First-principles data

Crystal & Space group & System & Method & Remark & Result & experimental value \\
\hline
TiPtSi & F-43m & at 2 GPa & DD-r²SCANH & - & calculated band gap 1.42 eV & - \\
ScNbO4 & Pnc2 & - & PBEsol & - & elastic Debye temperature 544.5 K & - \\
Ca2HfNbSb4 & P2/m & - & PBEsol & - & elastic Debye temperature 241.4 K & - \\
Ag2InAlS2Se2 & P1 & - & r²SCAN+SOC & doubtful: it includes the strain energy of another functional's geometry & formation energy -0.70 eV per atom & - \\
Cu2InAuSn2 & P-4m2 & - & HSE06 & - & formation energy -0.01 eV per atom & - \\
LaAuS2 & Pnnm & - & GW (G₀W₀@r²SCAN) & - & calculated band gap 2.39 eV & - \\
IrPTe & Pca2_1 & cell parameters taken from IrAsTe & r²SCAN0 & - & calculated smallest direct gap 2.855 eV & - \\
FrRb2TaO4 & I-42m & -2% equibiaxial strain in (001) & DD-PBE0 & - & calculated smallest direct gap 6.604 eV & - \\
CoRh2Pt & I-4m2 & - & TPSS & doubtful: it includes the strain energy of another functional's geometry & formation energy 0.00 eV per atom & - \\
LaRh2Si2C & I4/mmm & - & HSE06 & - & calculated band gap 0.00 eV & - \\
MgHgZnSSe2 & Cc & - & HSE06 & - & formation energy -0.87 eV per atom & - \\
TiSi4C5 & I-4 & - & MS0 & - & electron effective mass 0.85 electron masses & - \\
Pt5GaP & P4/mmm & - & LDA & - & calculated band gap 0.00 eV & - \\
TiRuIrAl & F-43m & - & r2SCAN & - & density 10.98 g/cm³; mean distance to the nearest neighbour 2.624 Å; mean distance from Ir to its 8 nearest neighbours 2.624 Å & - \\
Y3Au2Zn & P4/mmm & - & HSE03 & - & density of states within about 0.2 eV of the Fermi level 0.479 states/eV per atom & - \\
As4Te3 & R-3m & at a pressure of 1.5 GPa & LDA & - & density of states within about 0.2 eV of the Fermi level 0.104 states/eV per atom & - \\
C54 TiGe2 & - & under uniaxial strain of -1% in the [001] direction & HSE06 & - & volume 15.6 Å³ per atom & unstrained TiGe2 (Fddd): volume 15.97 Å³/atom (diffraction) \\
TiCrN2 & P4/mmm & - & WC & - & calculated band gap 0.00 eV & - \\
Al5PAs4 & R3m & - & PET-OMAD-S+D3(BJ) (machine-learned potential) & - & shear modulus (Hill average) 37.26 GPa; Young's modulus (Hill average) 96.01 GPa; elastic constant C11 133.8 GPa; elastic constant C12 51.21 GPa; elastic constant C13 42.04 GPa; elastic constant C33 141.8 GPa & - \\
Li2BaMg2Ga2 & R-3m & - & LDA & - & formation energy -0.25 eV per atom & - \\
TaPt2S3Se3 & Cm & - & rVV10 & - & density of states within about 0.4 eV of the Fermi level 0.434 states/eV per atom; shear modulus (Hill average) 21.26 GPa; Young's modulus (Hill average) 54.53 GPa; Poisson's ratio (Hill average) 0.282 & - \\
BeCd3Se4 & I-42m & - & LDA & doubtful: it includes the strain energy of another functional's geometry & formation energy -0.57 eV per atom & - \\
Sc5N4 & R-3m & - & rVV10 & - & lowest optical phonon at the zone centre (negative if imaginary) 93.30 cm⁻¹ & - \\
ordered Ga0.2Al0.8As0.2Sb0.8 & R3m & -1.5% equibiaxial strain in (0001) & r2SCAN & doubtful: the gap is so narrow that the bands may be crossed or inverted & calculated band gap 0.10 eV & - \\
ordered Na0.5Li1.5Se & P-4m2 & - & HSE06 & - & calculated smallest direct gap 3.912 eV & - \\
Bi5SbWO12 & P1 & +4.5% equibiaxial strain in (010) & r2SCAN & - & lattice constant a 7.054 Å; lattice constant b 6.687 Å; lattice constant c 7.190 Å; density 8.150 g/cm³; mean distance to the nearest neighbour 2.024 Å; shortest distance from Bi to its first shell of neighbours 2.100 Å & - \\
LaAgTe2 & P2_12_12_1 & - & HSE06 & - & formation energy -1.20 eV per atom & - \\
Co4HfV3 & Im-3m & - & PET-OMat-S (machine-learned potential) & - & bulk modulus 177 GPa & - \\
geikielite (MgTiO3) & R-3 & -1.5% uniaxial strain along [0001] & r2SCAN & - & mean transverse strain 0.293 % & - \\
Mg2GaPN4 & Pmn2_1 & - & r²SCAN+D3(BJ) & without LO-TO splitting & highest zone-center phonon 946 cm⁻¹ & - \\
Ge3Sn4 & R3m & - & LDA & - & calculated band gap 0.00 eV & - \\
ordered ZnS0.2Se0.4Te0.4 & I4mm & - & PBEsol & - & volume 20.9 Å³ per atom & - \\